{"formula": "ScInO3", "sg": "P63/mmc", "case": "+1% biaxial strain in the (0001) plane", "xc": "GGA-PBEsol", "volume [A^3/atom]": 12.9}
{"formula": "ZrGeSiO6", "sg": "P2", "xc": "GGA-PBEsol", "volume [A^3/atom]": 18.3}
{"formula": "SnSi2Ge3", "sg": "P3m1", "xc": "GGA-PBE", "volume [A^3/atom]": 24.4}
{"formula": "Hf2TiGeO8", "sg": "Cm", "case": "+0.5% biaxial strain in the (001) plane", "xc": "GGA-PBEsol", "volume [A^3/atom]": 13.1}
{"formula": "GaCuCl4", "sg": "Cmmm", "experiment": "GaCuCl4 (P-42c): volume 24.90 Å³/atom (288 K, diffraction)", "xc": "rev-vdW-DF2", "volume [A^3/atom]": 21.2}
{"formula": "TaO2", "sg": "Fm-3m", "case": "at 6 GPa", "experiment": "TaO2 (I41/a) at ambient pressure: volume 11.31 Å³/atom (diffraction)", "xc": "PET-OMAD-S (machine-learned potential)", "volume [A^3/atom]": 9.9}
{"formula": "Bi2NiFe", "sg": "Cmmm", "case": "+1.2% uniaxial strain along [100]", "xc": "GGA-PBEsol", "volume [A^3/atom]": 19.6}
{"formula": "FePt2Ni", "sg": "P4/mmm", "case": "+2% biaxial strain in the (110) plane", "xc": "EAM (force field)", "volume [A^3/atom]": 13.0}
{"formula": "TiZrBa2O6", "sg": "P4mm", "case": "-1% biaxial strain in the (110) plane", "xc": "rigid-ion Morse (force field)", "remark": "doubtful", "volume [A^3/atom]": 13.6}
{"formula": "Ga3InO6", "sg": "Cm", "case": "-1% biaxial strain in the (010) plane", "xc": "GFN1-xTB (tight binding)", "volume [A^3/atom]": 11.7}
{"formula": "Zn4S2SeTe", "sg": "Pmm2", "xc": "TPSS", "volume [A^3/atom]": 22.6}
{"formula": "ZnMgO2", "sg": "Cmmm", "case": "+1.6% biaxial strain in the (001) plane", "xc": "PBE+D3", "volume [A^3/atom]": 12.9}
{"formula": "ScInNAs", "sg": "P3m1", "xc": "DFT-LDA", "volume [A^3/atom]": 19.6}
{"formula": "ZrAl2MgO6", "sg": "P4/mmm", "xc": "MACE-MPA-0+D3(BJ) (machine-learned potential)", "volume [A^3/atom]": 9.5}
{"formula": "Mn2FeSi12", "sg": "P-1", "xc": "GGA-PBE", "volume [A^3/atom]": 14.5}
{"formula": "GaIn2S3", "sg": "Immm", "xc": "GGA-PBE", "volume [A^3/atom]": 21.8}
{"formula": "InGaAs2", "sg": "P3m1", "xc": "revPBE", "volume [A^3/atom]": 27.3}
{"formula": "Pt2NiRu", "sg": "P4/mmm", "xc": "PET-OMat-S (machine-learned potential)", "volume [A^3/atom]": 14.3}
{"formula": "Tl4AsF", "sg": "R-3m", "case": "+2% uniaxial strain along [11-20]", "xc": "GGA-PBEsol", "volume [A^3/atom]": 25.5}
{"formula": "ZnCd2MgS4", "sg": "Cm", "xc": "PET-OMat-S (machine-learned potential)", "volume [A^3/atom]": 23.8}
{"formula": "boron trioxide", "sg": "R-3c", "case": "+2% biaxial strain in the (0001) plane", "experiment": "unstrained B2O3 (P3121): volume 9.05 Å³/atom (diffraction)", "xc": "r2SCAN+rVV10", "volume [A^3/atom]": 10.0}
{"formula": "Ti2LaKO6", "sg": "Amm2", "xc": "GGA-PBE", "volume [A^3/atom]": 12.3}
{"formula": "Pt3P", "sg": "I-4", "xc": "r2SCAN meta-GGA", "volume [A^3/atom]": 15.3}
{"formula": "AuPd6Mg", "sg": "P4/mmm", "xc": "EAM (force field)", "volume [A^3/atom]": 15.7}
{"formula": "cuprous aluminate", "sg": "R-3m", "experiment": "volume 10.04 Å³/atom (diffraction)", "xc": "GGA-PBEsol", "volume [A^3/atom]": 9.2}
{"formula": "Au4NF", "sg": "P-43m", "case": "at 5 GPa", "xc": "PBE+D3", "volume [A^3/atom]": 18.1}
{"formula": "GdScO3", "sg": "Pnma", "case": "+1.5% uniaxial strain along [100]", "experiment": "unstrained GdScO3 (Pnma): volume 12.47 Å³/atom (diffraction)", "xc": "PET-OMat-S (machine-learned potential)", "volume [A^3/atom]": 12.9}
{"formula": "cubic Pb2MgTeO6", "case": "+1% biaxial strain in the (001) plane", "experiment": "unstrained Pb2MgTeO6 (Fm-3m): volume 12.72 Å³/atom (diffraction)", "xc": "GGA-PBE", "volume [A^3/atom]": 13.3}
{"formula": "InB2P3", "sg": "Imm2", "xc": "GGA-PBEsol", "volume [A^3/atom]": 15.1}
{"formula": "Y2PTe2Se", "sg": "P-3m1", "xc": "MACE-MPA-0 (machine-learned potential)", "volume [A^3/atom]": 25.8}
{"formula": "PbSnSi2Ge4", "sg": "Fmm2", "case": "-1.5% biaxial strain in the (001) plane", "xc": "PET-MAD-S 1.6 (machine-learned potential)", "volume [A^3/atom]": 25.4}
{"formula": "BaSrHfTiO6", "sg": "Cm", "xc": "r2SCAN meta-GGA", "volume [A^3/atom]": 13.2}